{"formula": "Cu6SnSi", "sg": "Pmm2", "case": "+2.4% uniaxial strain along [010]", "xc": "GGA-PBEsol", "calculated energy gap [eV]": 0.00}
{"formula": "ZrTiSi2", "sg": "Pmm2", "xc": "revPBE", "electronic density of states near the Fermi level (within about 0.2 eV) [states/eV per atom]": 0.524, "average vF [10⁵ m/s]": 4.267}
{"formula": "SrGeSb", "sg": "R3", "xc": "PET-OMAD-S (machine-learned potential)", "remark": "without LO-TO splitting", "maximum zone-center phonon frequency (no LO-TO splitting) [cm-1]": 221}
{"formula": "InScO3", "sg": "P63/mmc", "xc": "GGA-PBEsol", "volume [Å^3/atom]": 12.7}
{"formula": "ScAlB2N4", "sg": "P3m1", "xc": "LDA", "remark": "doubtful", "hole effective mass (harmonic mean over directions) [m_0]": 1.697}
{"formula": "Sr2TiNbO6", "sg": "P4/mmm", "xc": "GGA-PBEsol", "formation energy from the elements [eV per atom]": -3.15}
{"formula": "CdZnTe2", "sg": "P3m1", "xc": "PBE+D3", "calculated energy gap [eV]": 0.67}
{"formula": "TiGeN2O", "sg": "Cc", "case": "+0.75% shear strain between [001] and [100]", "xc": "r²SCAN", "hole effective mass (harmonic mean over directions) [m_0]": 2.066, "strain energy per atom [meV/atom]": 0.072, "shear stress [GPa]": 0.195}
{"formula": "WMoTe4", "sg": "P-6m2", "case": "-1.5% biaxial strain in the (0001) plane, other dimensions held", "xc": "rev-vdW-DF2", "average nearest-neighbor distance [angstrom]": 2.724, "shortest W nearest-neighbour distance [angstrom]": 2.728, "longest W bond length in the first coordination shell [angstrom]": 2.728}
{"formula": "Zn2SnGeO6", "sg": "R3", "xc": "GGA-PBEsol", "remark": "doubtful: it includes the strain energy of another functional's geometry", "formation energy from the elements [eV per atom]": -1.59}
{"formula": "HfSn", "sg": "Pm-3m", "xc": "WC", "remark": "doubtful: it includes the strain energy of another functional's geometry", "energy per atom referenced to the P213 structure [meV/atom]": 203.7}
{"formula": "AlGaN2", "sg": "P4/mmm", "case": "+1% uniaxial strain along [110], other dimensions held", "xc": "PBE+D3(BJ)", "lowest zone-centre optic mode frequency (negative when imaginary) [cm-1]": 213.4, "orientationally averaged electronic relative permittivity εr,∞": 6.571, "expt.": "Al0.5Ga0.5N (alloy, P63mc): electronic permittivity = 4.4 (film, in the basal plane, infrared ellipsometry)"}
{"formula": "RuCoSi2", "sg": "P21", "case": "+1.2% shear strain between [010] and [100]", "xc": "PET-OMat-S (machine-learned potential)", "strain energy per atom [meV/atom]": 0.595, "shear stress [GPa]": 1.304}
{"formula": "CoNi3Si4", "sg": "Pm", "case": "+3% biaxial strain in the (010) plane, other dimensions held", "xc": "CHGNet 0.3.0 (machine-learned potential)", "remark": "doubtful: it relaxed to a cell whose proportions differ from the given one's by over 8%", "strain energy per atom [meV/atom]": 19.12, "mean in-plane stress (negative in compression) [GPa]": 7.854}
{"formula": "GeSc2TeS3", "sg": "Imm2", "case": "+3.6% biaxial strain in the (001) plane", "xc": "PET-OMat-S (machine-learned potential)", "strain energy per atom [meV/atom]": 21.70, "mean in-plane stress (negative in compression) [GPa]": 3.892}
{"formula": "CsCl-type ScCu", "xc": "r²SCAN", "bulk elastic modulus [GPa]": 96}
{"formula": "WMoGe2Si2", "sg": "P4mm", "xc": "GGA-PBE", "remark": "doubtful: it includes the strain energy of another functional's geometry", "formation energy from the elements [eV per atom]": -0.14}
{"formula": "Nb2Si3C5", "sg": "R3m", "case": "-1% uniaxial strain along [0001]", "xc": "PET-OMAD-S (machine-learned potential)", "volume [Å^3/atom]": 11.8}
{"formula": "ZrSi7C8", "sg": "P3m1", "xc": "GGA-PBEsol", "volume [Å^3/atom]": 11.0}
{"formula": "SrIr2", "sg": "Fd-3m", "case": "-2.4% uniaxial strain along [111]", "xc": "GGA-PBE", "remark": "doubtful: the average over energy may be far from the value at the Fermi level itself, and can even change the other way", "electronic density of states near the Fermi level (within about 0.2 eV) [states/eV per atom]": 1.050}
{"formula": "gallium(II) sulfide", "case": "nanosheet", "xc": "r²SCAN", "remark": "without LO-TO splitting", "maximum zone-center phonon frequency (no LO-TO splitting) [cm-1]": 365}
{"formula": "Ga2AlP2Sb", "sg": "P3m1", "xc": "GGA-PBEsol", "mass per unit volume [g cm⁻³]": 4.236, "average nearest-neighbor distance [angstrom]": 2.401, "length of lattice vector a [angstrom]": 4.006, "unit cell dimension c [angstrom]": 9.875, "mean distance between the antimony site and the 4 closest atoms [angstrom]": 2.573}
{"formula": "ScAlN2", "sg": "P4/mmm", "xc": "r²SCAN", "electron effective mass [m_0]": 0.29}
{"formula": "B2 PtZr", "xc": "LAK", "formation energy from the elements [eV per atom]": -0.99, "expt.": "PtZr (Cmcm): formation enthalpy = -190 kJ/mol, or -0.99 eV/atom"}
{"formula": "Ti2CN", "sg": "Pmm2", "xc": "r²SCAN", "volume [Å^3/atom]": 10.3}
{"formula": "CoNiIn2", "sg": "P4/mmm", "xc": "GGA-PBE", "magnetic moment [μB/atom]": 0.14}
{"formula": "CaAgOF", "sg": "P4/nmm", "case": "on the lattice of PbAgOF", "xc": "PBE0@PBE", "calculated energy gap [eV]": 1.94}
{"formula": "BaSrSb4O12", "sg": "P2/m", "case": "-2.25% biaxial strain in the (001) plane", "xc": "GGA-PBE", "mean in-plane stress (negative in compression) [GPa]": -5.979}
{"formula": "GaSbSeTe2", "case": "nanosheet", "xc": "r²SCAN", "remark": "doubtful", "EA [eV]": 5.12}
{"formula": "WMo3Se2Te6", "sg": "Imm2", "xc": "GGA-PBE", "electron effective mass [m_0]": 0.77}
{"formula": "Ti3W2Al11", "sg": "P4mm", "case": "-0.8% uniaxial strain along [110]", "xc": "GGA-PBEsol", "electronic density of states near the Fermi level (within about 0.4 eV) [states/eV per atom]": 0.406, "strain energy per atom [meV/atom]": 0.863, "uniaxial stress σ (positive in tension) [GPa]": -2.257}
{"formula": "Y2CuO4", "sg": "I4/mmm", "case": "at 8 GPa", "xc": "GGA-PBE", "remark": "doubtful", "electronic density of states near the Fermi level (within about 0.2 eV) [states/eV per atom]": 0.098}